Computed values

When ScAlO3 in R3c is calculated with HSE06, the calculated direct band gap is 6.80 eV. We ran HSE06 on trigonal Be7 Sn1 Te8 in P3m1, #156 and found that its calculated direct band gap is 2.51 eV. When La2ZnTiO6 in P21/c is calculated with HSE06, the calculated direct band gap is 4.75 eV, the calculated band gap with SOC is 4.74 eV, the density ρ is 6.56 g cm⁻³ and the decomposition energy (negative if stable) is 25 meV per atom. Experimentally, La2ZnTiO6 (P21/c) has a band gap of 3.9 eV (powder, diffuse reflectance). We ran HSE06 on monoclinic Mg3 Sb4 Zn1 in P2₁, #4 and found that its calculated direct band gap is 1.40 eV. We ran HSE06 on chrisstanleyite (Ag₂Pd₃Se₄) and found that its calculated direct band gap is 0.50 eV, its density ρ is 8.03 g cm⁻³ and its decomposition energy (negative if stable) is 7 meV per atom. When rhombohedral As2 Se1 Te2 in R3̄m, #166 is calculated with HSE06, the calculated direct band gap is 0.90 eV. We ran r2SCAN+rVV10 on NaAgI2 in P4/mmm and found that its calculated direct band gap is 2.56 eV. We ran HSE06 on rhombohedral As3 S3 Se1 Si3 W2 in R3, #146 and found that its calculated direct band gap is 1.64 eV. When Mn3Nb6O11 in P-3m1 is calculated with r2SCAN+U, the calculated direct band gap is 0.97 eV. When orthorhombic As1 Co1 Te1 in Pbca, #61 is calculated with HSE06, the calculated direct band gap is 0.64 eV. We ran HSE06 on tetragonal Ni1 Pt3 S4 in P4₂/m, #84 and found that its calculated direct band gap is 1.49 eV. When wurtzite HgS is calculated with HSE06, the calculated direct band gap is 0.46 eV. When HgS (P3121) is measured, the band gap is 2.0 eV (red form). When FeRuTe2Se2 in Pm is calculated with r2SCAN+rVV10, the calculated direct band gap is 0.91 eV. We ran HSE06 on ZnGa2SnN4 in I-4 and found that its calculated direct band gap is 1.95 eV. We ran r2SCAN+rVV10 on orthorhombic Mg3 Rb2 Te4 in C222, #21 and found that its calculated direct band gap is 2.99 eV. We ran HSE06 on trigonal Hf1 Pd2 S6 in P3m1, #156 and found that its calculated direct band gap is 1.28 eV.